Simulation summary

Calculations on the WC-type MoN (11-20) surface (thickness t = 4.3 Å) with r²SCAN yield a density of states N(E) averaged over approximately E_F ± 0.2 eV of 0.712 states/eV per atom.
Calculations on Co3Ag intermetallic in Pm-3m, #221 with GGA-PBEsol (remark: doubtful: the cell and its end members may not have kept one structure) yield a ΔH_mix from the Fm-3m end members Ag and Co of 338.1 meV atom⁻¹.
Calculations on the Sn_{Al} defect in TiNbRu4Al2 intermetallic in R-3m, #166 (1 in every 8 substituted) with GGA-PBEsol (remark: doubtful) yield a density of states N(E) averaged over approximately E_F ± 0.4 eV of 0.377 states/eV per atom.
With PET-MAD-S 1.6+D3(BJ) (machine-learned potential), we obtain for a freestanding sheet of LaI3 (lanthanum iodide) in R-3, #148 (2 monolayers) a cleaving energy of 0.17 J/m².
With PBE+D3(BJ), we obtain for the S_{Sb}^{×} defect in ordered BiSbS0.5Te2.5 in P-1, #2 (supercell of 30 atoms) a mean radial displacement of the defect's first coordination shell (positive outward) of 0.129 angstrom and a maximum atomic displacement in the host lattice of 0.478 angstrom.
Calculations on Ag1 Cl6 Cs1 Rb1 Sb1 in F-43m, #216 with r²SCAN yield a computed widest band gap in the vicinity of the Fermi level of 1.596 eV and a computed E_LUMO − E_HOMO of 1.596 eV.
With PBE+D3(BJ), we obtain for a freestanding sheet of ordered SnS0.5Se1.5 in Pm, #6 (2 monolayers) (remark: doubtful) a valence band maximum below the vacuum level of 6.08 eV.
With optB88-vdW, we obtain for ThSi2-type BaGe2 a density of states N(E) averaged over approximately E_F ± 0.4 eV of 0.376 states/eV per atom.
Calculations on a sheet of Tl2O in R-3m (1 layer) with HSE yield an electron affinity χ of 3.80 eV.
With GGA-PBEsol, we obtain for a (100) slab of Ag2CoSn intermetallic in P4/nmm, #129 (thickness t = 6.1 Å) a computed band gap E_g of 0.00 eV.
Calculations on the (001) surface of BiS2 in C2/m (13.2 Å film) with GGA-PBEsol yield a valence band maximum below the vacuum level of 4.91 eV.
Calculations on the Au_{Pd} defect in delta-Pd2Al3 (1 in every 12 substituted) with SevenNet-l3i5 (machine-learned potential) yield a substitution energy E_sub of 0.86 eV.
With optB86b-vdW, we obtain for a freestanding sheet of WTe2 (tungsten telluride) in Pmn2_1, #31 (thickness 1 layer) a density of states N(E) averaged over approximately E_F ± 0.2 eV of 0.172 states/eV per atom.
Experimentally, CrBr3 (R-3) has an optical gap of 1.48 eV (1.6 K, photoluminescence). With HSE, we obtain for rhombohedral CrBr3 a computed band gap E_g of 2.79 eV.
With PBEsol+D3(BJ), we obtain for the F_{O} defect (next to 1 Ge and 2 Sn) in ordered Sn0.5Ge0.5O2 in Cmmm, #65 (1 in every 16 substituted) a computed E_LUMO − E_HOMO of 0.000 eV.
With r²SCAN, we obtain for a freestanding sheet of S1 Se1 W1 in P-3m1, #164 (2 monolayers) an electron affinity χ of 3.45 eV.
Calculations on Hf substituting for Ti in Sr2TiTaO6 in P4/mmm (1 in 4) with SCAN yield a density of states N(E) averaged over approximately E_F ± 0.4 eV of 0.204 states/eV per atom.
Calculations on a neutral Co-on-Fe antisite in FeCoNi in I4mm (27-atom cell, from the pure elements) with PET-OMat-S (machine-learned potential) yield a formation energy of 0.00 eV.
With GGA-PBEsol, we obtain for a (100) slab of lautite (CuAsS) in Pnma, #62 (thickness t = 11.3 Å) an electron affinity χ of 4.24 eV.
With GGA-PBEsol, we obtain for TiNb4AlC2 (titanium niobium aluminum carbide) in P-6m2, #187 a density of states N(E) averaged over approximately E_F ± 0.2 eV of 0.797 states/eV per atom.
With r²SCAN, we obtain for the Ge_{Si} defect in Co3NiSi8 (cobalt nickel silicide) in Pm-3m, #221 (1 in every 16 substituted) a density of states N(E) averaged over approximately E_F ± 0.4 eV of 0.250 states/eV per atom.
In the lab, bulk Ni2B (I4/mcm) shows a band gap of 0 eV (metallic, no gap). With GGA-PBEsol, we obtain for a (101) slab of Ni2B (nickel boride) in I4/mcm, #140 (thickness t = 6.4 Å) a computed band gap E_g of 0.00 eV.
Calculations on a (100) slab of GdRuPdSi2 (gadolinium ruthenium palladium silicide) in I-4m2, #119 (thickness t = 6.1 Å) with r²SCAN yield a magnetic moment per atom of 1.47 μB per atom.
With GGA-PBEsol, we obtain for a (100) slab of Li2Sn5 intermetallic in P4/mbm, #127 (thickness t = 10.2 Å) a density of states N(E) averaged over approximately E_F ± 0.2 eV of 0.500 states/eV per atom.
Calculations on the (001) surface of Nb2HfO6 in P42/mnm (13.4 Å film) with GGA-PBEsol (remark: doubtful: the cells may differ in a second way, such as a distortion that only some of them made, so their differences needn't come from the stated change) yield a work function Φ of 3.53 eV.
Calculations on the Sb_{Ge} defect (next to 1 Pb and 3 Si) in Ge2 Pb1 Si1 in R3m, #160 (1 in every 14 substituted) with GGA-PBEsol (remark: doubtful: it includes the strain energy of another functional's geometry) yield a substitution energy E_sub of 0.36 eV.
Calculations on ordered Ga0.5In0.5N in C2/m, #12 with GGA-PBEsol (remark: doubtful) yield a static relative permittivity of 49.1.
Calculations on Cd4 In4 N1 O15 Sc4 in R3m, #160 with GGA-PBEsol yield a cell parameter a of 6.943 angstrom and a length of lattice vector c of 27.60 angstrom.
Calculations on the (110) surface of FeAl in Pm-3m (4.1 Å film) with EAM (force field) yield a surface energy of 1.22 J/m².
Calculations on Al2 B2 Ga1 P5 in R3m, #160 with PET-MAD-S 1.6 (machine-learned potential) yield a bulk modulus K of 100 GPa.
Calculations on the Mn_{Mo} defect in WMo2TaN4 (tungsten molybdenum tantalum nitride) in P-6m2, #187 (1 in every 8 substituted) with GGA-PBEsol yield a density of states N(E) averaged over approximately E_F ± 0.4 eV of 0.343 states/eV per atom, a spin polarisation in the vicinity of the Fermi level of 1.77 %, a total spin magnetic moment of the cell of 2.367 μB and a largest single-site spin moment (m_max) of 2.683 μB.
With PW91, we obtain for a (110) slab of TiRuNiGa intermetallic in P4mm, #99 (thickness t = 8.7 Å) a work function Φ of 4.31 eV.